DFT (PBE) gives EuGe2-type CaSi2 (P-3m1) a volume of 21.6 Å³/atom. In experiments on it, the volume is 22.25 Å³/atom (diffraction).
optB86b-vdW predicts that sphalerite zinc telluride (-2.4% biaxial strain parallel to (001)) has a volume of 28.1 Å³/atom. Measurements on unstrained ZnTe (F-43m) find a volume of 28.08 Å³/atom (diffraction).
DFT (PBE) predicts that cubic sodium monoxide (Fm-3m) has a volume of 14.6 Å³/atom. Experiment gives it a volume of 14.25 Å³/atom (diffraction).
DFT (PBEsol) gives MoSb (P-6m2) a volume of 19.3 Å³/atom.
DFT (PBEsol) gives rhombohedral ordered Ge0.25Si0.75 (R3m) a volume of 20.6 Å³/atom.
DFT (PBEsol) gives LiInSi (F-43m) a volume of 19.8 Å³/atom.
DFT (PBEsol) gives cubic ordered Zn0.25Cd0.75Se (P-43m) a volume of 26.7 Å³/atom.
r2SCAN meta-GGA gives bcc wolfram a volume of 15.9 Å³/atom. In experiments on W (Im-3m), the volume is 15.85 Å³/atom (diffraction).